First-principles data

Formula, Space group, Method, Volume [Å³/atom], experimental value
CmHfTa3C5, R3m, r²SCAN, 12.2, -
lithium gallium molybdenum oxide (LiGaMo2O8), P-1, PBEsol, 12.9, "volume 12.93 Å³/atom (293 K, diffraction)"
cesium vanadium telluride (CsVTe2), C2/c, r2SCAN+rVV10, 39.2, -
Cs2Ra2Pt3, I213, r²SCAN, 35.3, -
thallium magnesium scandium fluoride (TlMgScF6), F-43m, r2SCAN0, 14.6, -
MgMn2As2, P-3m1, HSE06, 20.2, -
EuTa2O6, P4/mmm, r²SCAN, 13.7, EuTa2O6 (Pmmm): volume 13.02 Å³/atom (diffraction)
potassium magnesium palladium fluoride (K2MgPdF6), P4/mmm, r²SCAN, 14.2, -
iron cobalt iridium silicide (Fe2Co3IrSi2), P-4m2, r²SCAN, 11.7, -
strontium palladium germanide (SrPd2Ge2), I4/mmm, r²SCAN, 19.9, -
silver beryllium aluminum telluride (AgBeAlTe3), Cc, HSE06, 27.7, -
Au3Cr2F12, P-31m, r2SCAN+U, 21.6, -
iron ruthenium antimonide (FeRuSb4), P2/m, r²SCAN, 21.1, -
sodium bismuth telluride (NaBiTe2), R-3m, HSEsol, 31.8, -
barium manganese oxide (BaMn5O6), P31m, r2SCAN+U, 14.7, -
plumboselite (Pb3O2(SeO3)), Cmc21, PBE, 20.0, volume 18.11 Å³/atom (diffraction)
tetragonal Ba2YCu3O6, P4/mmm, r²SCAN, 14.7, volume 14.75 Å³/atom (diffraction)
CsLi3Cl4, I-4m2, r²SCAN, 24.1, -
Pr8Mn7GeO24, P-1, r2SCAN+U, 12.1, -
SrScO2F, Cmcm, r2SCAN+rVV10, 13.2, -
PbLaO2F, Pnma, r2SCAN+rVV10, 19.5, -
MnPd2Zn, I4/mmm, r²SCAN, 14.3, -
Rb2AuAs, Cmcm, r²SCAN, 33.0, -
sodium calcium platinum phosphide (NaCaPt2P2), Pmc21, r²SCAN, 19.6, -